Computed values

Crystal, Space group, Case, Functional, Remark, Result, measured
Ga4TeSeS2, P3m1, -, PBE+D3, -, effective mass of electrons 0.13 m_e, -
Mg₄ZrTiO₈, C2/m, uniaxially strained by +3% along [001], PBEsol, -, volume 11.4 Å3/atom, -
AlB7N8, Imm2, -, PET-OMat-S+D3(BJ) (machine-learned potential), -, volume 9.3 Å3/atom, -
Sn₂Ge₂SSe₃, Pm, -, rev-vdW-DF2, -, minimum first-shell coordination distance d_min of Ge 2.440 Å; longest Ge–neighbour distance in the first coordination sphere 2.648 Å, -
Cu4GaNbO8, I-4m2, -, PET-OMat-S (machine-learned potential), -, lowest ω_opt(Γ) (< 0 if imaginary) 89.13 cm⁻¹, -
Ba2CaMoO6, I4/m, -, PBE, -, volume 15.1 Å3/atom, Ba2CaMoO6 (Fm-3m): volume 14.71 Å³/atom (diffraction)
Ta5Si3, P63/mcm, on the lattice of V5Si3, PBEsol, -, average nearest-neighbor distance 2.437 Å; average distance from the Ta site to the atoms in its nearest-neighbour shell 2.721 Å, -
SnSi₂CGe₂, I4̄m2, ε_biax = +1.6% in the (001) plane, PBEsol, -, ε⊥ (normal to the (001) plane) -1.794 %, -
RbYOTe, Pmm2, -, PET-OMat-S+D3(BJ) (machine-learned potential), without LO-TO splitting, highest-frequency Γ mode without LO–TO splitting 389 cm⁻¹, -
Ru₂MoGe₂Si₄, Cm, -, PBEsol, -, DOS within ~0.2 eV of EF 0.372 states/eV per atom, -
bcc Ta, -, -, PBE, -, volume 18.2 Å3/atom, volume 18.01 Å³/atom (diffraction)
HgCdS2, P63mc, -, LDA, doubtful: the gap is so narrow that the bands may be crossed or inverted, theoretical band gap 0.02 eV, -
hexagonal-diamond Ge, -, -, GFN1-xTB (tight binding), -, lowest ω_opt(Γ) (< 0 if imaginary) 48.95 cm⁻¹, -
SnGeBi4Te8, -, sheet, PBEsol, -, hole effective mass (harmonic mean over directions) 0.565 m_e, -
MnCo, P4/mmm, -, PBE, -, net magnetization 0.45 μ_B/atom, -
YSc₃InN₅, Cm, "uniaxially strained by +3.6% along [010], zero transverse strain", PET-OMat-S+D3(BJ) (machine-learned potential), -, total energy per atom referenced to zero strain 17.00 meV atom⁻¹; longitudinal stress in uniaxial tension (+) or compression (−) 12.00 GPa, -
ScInN2, R-3m, +2% biaxial strain in the (11-20) plane, PBEsol, -, volume 12.2 Å3/atom, -
Hf₂ZrTiN₄, P2/m, ε_biax = -2% in the (001) plane, PBEsol, -, a-axis length 5.343 Å; unit cell dimension b 3.094 Å; lattice parameter c 5.528 Å; density 10.60 g/cm^3; average nearest-neighbor distance 2.196 Å; minimum first-shell coordination distance d_min of Hf 2.194 Å, -
Bi5SbTe6, P3m1, -, PBE+D3(BJ), -, ΔHf -0.18 eV per atom, -
pyrochlore Y2Ge2O7, Fd-3m, +2.4% uniaxial strain along [111], LAK, -, hole effective mass (harmonic mean over directions) 1.667 m_e, -
Cu3Au-type PdCu₃, -, ε_biax = -2% in the (001) plane, PBEsol, doubtful, avg. Fermi velocity vF 7.077 10⁵ m/s, -
AsTaO₄, Cmmm, with the lattice vectors of SbTaO₄, PBE, -, theoretical band gap 1.46 eV, -
CdZnSnO₄, Imma, uniaxially strained by -4.5% along [100], PBEsol, -, a-axis length 5.893 Å; unit cell dimension b 6.452 Å; lattice parameter c 9.259 Å; density 6.801 g/cm^3; average nearest-neighbor distance 2.045 Å; minimum first-shell coordination distance d_min of Zn 1.976 Å, -
Lu3Mn3Ga2Si, P-6, -3% biaxial strain in the (0001) plane, PET-OMat-S (machine-learned potential), -, total energy per atom referenced to zero strain 9.595 meV atom⁻¹; average in-plane stress (tensile positive) -2.735 GPa, -
FeNi, P4/mmm, with the lattice vectors of FePd, SCAN, -, net magnetization 1.93 μ_B/atom, "unstrained Fe0.5Ni0.5 (alloy, Fm-3m): saturation moment per atom 1.65 μB (magnetisation)"
Zr₃SeS₅, -, sheet, MS2, -, electron affinity 5.24 eV, -
CsAuAgCl3, Ama2, +3.6% biaxial strain in the (001) plane, PBE0@PBE, -, theoretical band gap 4.29 eV, -
Ru₂RhCo, Pmm2, ε_biax = +3% in the (001) plane, PBEsol, -, longest Co–neighbour distance in the first coordination sphere 2.745 Å; ε⊥ (normal to the (001) plane) -1.935 %, -
IrPt, R3̄m, -, MACE-MPA-0 (machine-learned potential), -, volume 14.9 Å3/atom, -
Ga₂ScBN₄, Pm, -, r2SCAN, -, effective mass of electrons 0.28 m_e, -
Ag3Cu3Al2, Pmm2, -, PET-OMat-S (machine-learned potential), -, bulk elastic modulus 110 GPa, -
BaLaFeTiO6, F-43m, -, PBEsol, doubtful, volume 11.5 Å3/atom, -